{"compound": "NbPtS4", "space_group": "P2/m", "method": "DFT (LDA)", "mean atomic volume [Å^3/atom]": 18.3}
{"compound": "antiperovskite Sc3InB", "space_group": "Pm-3m", "method": "DFT-PBEsol", "mean atomic volume [Å^3/atom]": 19.9, "experiment": "volume = 18.96 Å³/atom (diffraction)"}
{"compound": "Au7Cu3", "space_group": "C2", "system": "-3% isotropic strain within the (100) plane", "method": "EAM (force field)", "mean atomic volume [Å^3/atom]": 14.7}
{"compound": "Sc3Co2Si3", "space_group": "Cmcm", "system": "P = 2.5 GPa", "method": "PET-OMAD-S (machine-learned potential)", "mean atomic volume [Å^3/atom]": 14.9}
{"compound": "AuCu5Sn6", "space_group": "P-3m1", "system": "[0001] axis strained uniaxially by +1.5%", "method": "DFT-PBEsol", "mean atomic volume [Å^3/atom]": 19.1}
{"compound": "Sr2TiNbO6", "space_group": "I4/m", "system": "+3% isotropic strain within the (001) plane", "method": "AM05", "mean atomic volume [Å^3/atom]": 13.0}
{"compound": "SnSi3C2Ge2", "space_group": "Cm", "system": "+0.5% biaxial strain in the (001) plane", "method": "DFT (r2SCAN)", "mean atomic volume [Å^3/atom]": 16.6}
{"compound": "AlBNP", "space_group": "P-6m2", "system": "[11-20] axis strained uniaxially by -1%", "method": "PBE+D3(BJ)", "mean atomic volume [Å^3/atom]": 13.9}
{"compound": "BiTeCl", "space_group": "P6_3mc", "system": "+1.6% isotropic strain within the (0001) plane", "method": "PBE+D3(BJ)", "mean atomic volume [Å^3/atom]": 32.8}
{"compound": "LuS", "space_group": "F-43m", "method": "r2SCAN+D3(BJ)", "mean atomic volume [Å^3/atom]": 25.7, "experiment": "LuS (Fm-3m): volume = 18.85 Å³/atom (diffraction)"}
{"compound": "TiMo3S8", "space_group": "P-6m2", "method": "GFN1-xTB (tight binding)", "remark": "doubtful: it relaxed to a cell whose proportions differ from the given one's by over 8%", "mean atomic volume [Å^3/atom]": 17.8}
{"compound": "Sn2TiGeS4Se4", "space_group": "C2", "method": "PET-OMat-S+D3(BJ) (machine-learned potential)", "remark": "doubtful: it relaxed to a cell whose proportions differ from the given one's by over 8%", "mean atomic volume [Å^3/atom]": 26.4}
{"compound": "Ru", "space_group": "Fm-3m", "method": "DFT (r2SCAN)", "mean atomic volume [Å^3/atom]": 13.6, "experiment": "Ru (P63/mmc): volume = 13.57 Å³/atom (diffraction)"}
{"compound": "TaReSe4", "space_group": "P-6m2", "method": "PBE+D3(BJ)", "mean atomic volume [Å^3/atom]": 20.3}
{"compound": "Nb2CAl", "space_group": "R-3m", "method": "DFT-PBE", "mean atomic volume [Å^3/atom]": 14.9}
{"compound": "Ti2CN", "space_group": "P4/mmm", "system": "+1.6% uniaxial strain along [100]", "method": "GFN1-xTB (tight binding)", "mean atomic volume [Å^3/atom]": 9.6}